| Compound | Space group | System | Method | Result | observed |
|---|---|---|---|---|---|
| ordered RbTe0.5S0.5 | P3, #143 | - | DFT (PBE) | a-axis lattice constant 9.623 angstrom; cell length c 6.413 angstrom | - |
| ordered W0.5Mo0.5 | Cmmm, #65 | - | DFT (PBEsol) | volume per atom 15.5 Å³/atom | - |
| ordered CuIn0.5Al0.5O2(10-10) surface | P-3m1, #164 | 10.6-Å-thick slab | r2SCAN meta-GGA | valence band maximum below the vacuum level 4.86 eV | - |
| wurtzite CdSe(11-20) surface | - | 10.8-Å-thick slab | RPBE | valence band maximum below the vacuum level 5.67 eV | CdSe (wurtzite, P63mc): ionisation energy = 6.62 eV (photothreshold) |
| Ge3C2 | Cm, #8 | - | DFT-LDA | ΔEf 0.60 eV per atom | - |
| RhCo | R-3m | - | DFT (PBE) | electronic density of states near the Fermi level (within about 0.4 eV) 1.399 states/eV per atom; spin polarization ratio near the Fermi energy -30.69 %; highest spin moment of any atom 1.940 μ_B | - |
| wurtzite AlAs | P63mc, #186 | - | MS2 | volume per atom 23.0 Å³/atom | AlAs (F-43m): volume = 22.67 Å³/atom (diffraction) |
| ordered In0.5Ga0.5Se0.75Te0.25 | P3m1, #156 | Cl-for-Se substitution (site 2 of 3), 16.7% Cl doping | r²SCAN+D3(BJ) | calculated HOMO-LUMO energy gap ΔEHL 0.000 eV | - |
| ordered Ge0.5Si0.5O2(001) surface | P-421m, #113 | 5.6-Å-thick slab | DFT (PBE) | valence band maximum below the vacuum level 8.01 eV | - |
| RuPdSi4 | R-3m, #166 | In-for-Si substitution (10-fold site), on 1 of 16 sublattice sites | DFT (PBE) | substitution energy E_sub 1.01 eV | - |
| ordered Ga0.5Al0.5As | Cm, #8 | neutral Al-on-Ga antisite defect (site 2 of 4), 32-atom supercell, referenced to the pure elements | DFT (PBEsol) | E_form -0.25 eV | - |
| EuGe2-type CaSi2(11-20) surface | - | 3.9-Å-thick slab | DFT-LDA | work function 4.29 eV | - |